Calculated properties

Calculations on TaVSe4 [P2/m] with r2SCAN+D3(BJ) yield a net magnetic moment μ of 0.3 μ_B/atom.

With PBEsol, we obtain for ScAuSn [P-62m] a cell volume per atom of 21 A^3/atom. In experiments on ScAuSn (F-43m), the volume is 22.04 Å³/atom (diffraction).

With MS0, we obtain for Au2Nb3Ti3 [R32, No. 155] a density of states N(E) averaged over approximately E_F ± 0.2 eV of 0.622 states/eV per atom.

Calculations on Sn4Cd2La3 [C2/m, No. 12] with r2SCAN+rVV10 yield a density of states N(E) averaged over approximately E_F ± 0.2 eV of 0.436 states/eV per atom.

Calculations on NbRuCoPt [Pmmm] with BEEF-vdW yield a cell volume per atom of 14 A^3/atom.

With r2SCAN, we obtain for FeGe2F6 [P-1, No. 2] a maximum spin magnetic moment on a single atom of 3.712 μ_B.

With HSE06, we obtain for RaSrSTe [P21/m] (Pm order with 50% unlike pairs) a crystallographic density D_x of 5.377 g cm⁻³ and an average distance from each atom to its closest neighbor of 3.208 Å.

Calculations on TaCrCa2O6 [C2/m, No. 12] with OFR2 yield a net magnetic moment μ of 0.3 μ_B/atom.

Calculations on SnTa2Te5Se [Cm] with HSE06 yield a density of states N(E) averaged over approximately E_F ± 0.2 eV of 0.293 states/eV per atom.

Calculations on SrAl2S4 [I422] with MVS yield a hole conductivity effective mass (directional harmonic mean) of 1.385 m_0.

Calculations on B1 scandium monoselenide (biaxial ε_∥ = -1.5%, (111) plane) with WC yield a density of states N(E) averaged over approximately E_F ± 0.2 eV of 0.585 states/eV per atom, a Fermi-surface average of v_F of 6.606 10⁵ m/s, a ΔE vs. the undeformed cell of 3.168 meV per atom and a mean in-plane normal stress in the tension-positive convention of -1.604 GPa.

Calculations on FeScBa2O6 [P4/mmm, No. 123] (ordered P4/mmm structure with 67% unlike-atom pairs) with PBEsol yield a cell volume per atom of 13 A^3/atom.

With HSE06+D3(BJ), we obtain for C6H6 [Pbca] (+2.25% biaxial strain in the (010) plane, other dimensions held) (remark: doubtful: the cell isn't fully relaxed) a calculated E_g (direct) of 5.542 eV, a hole conductivity effective mass (directional harmonic mean) of 2.486 m_0, a ΔE vs. the undeformed cell of 0.450 meV per atom and a mean in-plane normal stress in the tension-positive convention of 0.222 GPa. Measurements on unstrained C6H6 (Pbca) find an optical gap of 4.7 eV (lowest singlet exciton).

With rev-vdW-DF2, we obtain for CdTa2Br6 [C2/m, No. 12] a cell volume per atom of 26 A^3/atom.

With HSE06+D3, we obtain for C6H6GaIO2 [P-1, No. 2] a calculated E_g (direct) of 4.330 eV.

With PBEsol+DMFT, we obtain for vanadium ditelluride (VTe2) [P-3m1, No. 164] a largest long-lived d-shell local moment in the paramagnetic state of 1.126 μ_B, a maximum instantaneous local moment of a d shell of 2.175 μ_B and a mass enhancement m*/m of 2.104.

With PBEsol, we obtain for Ga4Mn3PdY2 [P-4m2, No. 115] a ΔE_f of -0.3 eV per atom.

Calculations on PdCo3Fe [Imm2, No. 44] with r2SCAN yield a net magnetic moment μ of 1.7 μ_B/atom.

Calculations on AlLiCs2H6 [Fm-3m, No. 225] (with the lattice vectors of Rb2LiAlH6) with PBEsol yield a hole conductivity effective mass (directional harmonic mean) of 0.648 m_0 and a median energy of optical transitions of 6.653 eV.

Calculations on AlSnGaNi2 [P21/m, No. 11] with mBEEF yield a density of states N(E) averaged over approximately E_F ± 0.4 eV of 0.241 states/eV per atom.

With r2SCAN, we obtain for AsNO [I212121] (on the lattice of PNO) a bulk modulus K of 84 GPa.

With HSE06, we obtain for Heusler SnCo2Mn (+2% strain applied along the [110] axis) a density of states N(E) averaged over approximately E_F ± 0.2 eV of 0.583 states/eV per atom, a near-E_F spin polarization of -52.04 % and a maximum spin magnetic moment on a single atom of 3.815 μ_B. Measurements on unstrained SnCo2Mn (L2_1, Fm-3m) find an ordered moment of 3.6 μB (for Mn).

Calculations on Sn2Ru3Nb2 [R3m, No. 160] with LAK (remark: doubtful: it includes the strain energy of another functional's geometry) yield a ΔE_f of -0.4 eV per atom.

Calculations on MnAgCuAl [F-43m] with mBEEF (remark: doubtful: it includes the strain energy of another functional's geometry) yield a ΔE_f of -0.2 eV per atom.

With GW (G0W0 from r2SCAN), we obtain for Zn5PbS4Te2 [R3, No. 146] an onset of the high-absorption region (α ≥ 10/μm) of 3.627 eV, a R(589 nm) of 20.41 %, an index of refraction at 589 nm of 2.648, an absorption index k at 589 nm of 0.000, an index of refraction at 193 nm of 2.324 and an absorption index k at 193 nm of 1.969.

Calculations on Sr4PbTe5 [I4/mmm] with PBEsol yield an average electron effective mass of 0.17 m_0.

Calculations on ZnGdAsO [P4/nmm, No. 129] with HSE06 yield a maximum spin magnetic moment on a single atom of 6.848 μ_B.

Calculations on CdUO4 [R-3m, No. 166] ((0001) plane strained biaxially by +4.5%, remaining dimensions unchanged) with r2SCAN (remark: without LO-TO splitting) yield a top zone-centre optical mode of 642 cm^-1.

Calculations on tetragonal thallium monoselenide [I4/mcm, No. 140] with r2SCAN yield a unit-cell parameter a of 8.147 Å, a length of lattice vector c of 7.084 Å, a crystallographic density D_x of 8.006 g cm⁻³ and an average distance from each atom to its closest neighbor of 2.897 Å. When TlSe (I4/mcm) is measured, a = 8.024 Å (B37) and the density is 8.2 g/cm³ (tetragonal).

Calculations on SnPbS2 [Amm2, No. 38] (biaxial ε_∥ = +1%, (001) plane) with LDA yield a cell volume per atom of 24 A^3/atom.

Calculations on GaScYN3 [Imm2, No. 44] with r2SCAN yield an average electron effective mass of 0.39 m_0.

Calculations on Pd2ZrMg [P63/mmc, No. 194] with EAM (force field) (remark: doubtful: it relaxed to a cell whose proportions differ from the given one's by over 8%) yield a cell volume per atom of 19 A^3/atom.